Calculated properties

Crystal; Symmetry; System; Method; Result; measured
indium sulfide; #109; -; AM05; volume 31 Å³ per atom; In2S3 (R-3c): volume 21.83 Å³/atom (diffraction)
scheelite calcium tungstate; -; (001) biaxial strain, ε = +1.5%; PET-MAD-S 1.6 (machine-learned potential); "energy relative to the unstrained cell 3.032 meV/atom; mean in-plane stress, positive in tension 2.404 GPa"; -
LuO₄W; #13; at a pressure of 10 GPa; HSEsol; volume 11 Å³ per atom; -
aluminum tetraoxycarbide; #36; [001] axis strained uniaxially by +2.25%; DD-RSH-CAM; theoretical smallest direct gap 6.680 eV; -